{"formula": "MgCd5ZnTe7", "sg": "R3m, #160", "case": "+1% [11-20] uniaxial strain", "xc": "GGA-PBEsol", "average volume per atom [Å3/atom]": 33.3}
{"formula": "Ta4IrCu3", "sg": "Pmmm", "case": "+2.25% uniaxial strain along [010]", "xc": "SevenNet-0 (machine-learned potential)", "average volume per atom [Å3/atom]": 15.4}
{"formula": "Mg2Sc2Li", "sg": "I4/mmm", "case": "+3% biaxial strain in the (100) plane", "xc": "SevenNet-0 (machine-learned potential)", "average volume per atom [Å3/atom]": 22.5}
{"formula": "MgPdPtGe2", "sg": "I-4m2, #119", "xc": "r²SCAN", "average volume per atom [Å3/atom]": 17.9}
{"formula": "Zr2TiNbSi4", "sg": "Pm, #6", "xc": "MACE-MPA-0 (machine-learned potential)", "average volume per atom [Å3/atom]": 16.4}
{"formula": "CsCoS2", "sg": "R3m, #160", "xc": "r²SCAN", "average volume per atom [Å3/atom]": 20.8}
{"formula": "C3H7NO2", "sg": "P-1, #2", "case": "external pressure of 2 GPa", "experiment": "C3H7NO2 (P-1) at ambient pressure: volume 9.91 Å³/atom (diffraction)", "xc": "r²SCAN+D3(BJ)-ATM", "average volume per atom [Å3/atom]": 7.7}
{"formula": "Ni5SnP", "sg": "P4/mmm", "xc": "OFR2", "average volume per atom [Å3/atom]": 12.1}
{"formula": "CaGe2O5", "sg": "P-1, #2", "case": "external pressure of 12 GPa", "experiment": "CaGe2O5 (P-1) at ambient pressure: volume 11.35 Å³/atom (diffraction)", "xc": "rigid-ion Morse (force field)", "average volume per atom [Å3/atom]": 10.8}
{"formula": "W2MoSe6", "sg": "P-6m2, #187", "xc": "r²SCAN+rVV10", "average volume per atom [Å3/atom]": 21.4}
{"formula": "BeCaO2", "sg": "I-42d", "xc": "r²SCAN", "average volume per atom [Å3/atom]": 10.2}
{"formula": "LaIrH6", "sg": "R-3m", "xc": "BLYP", "average volume per atom [Å3/atom]": 10.0}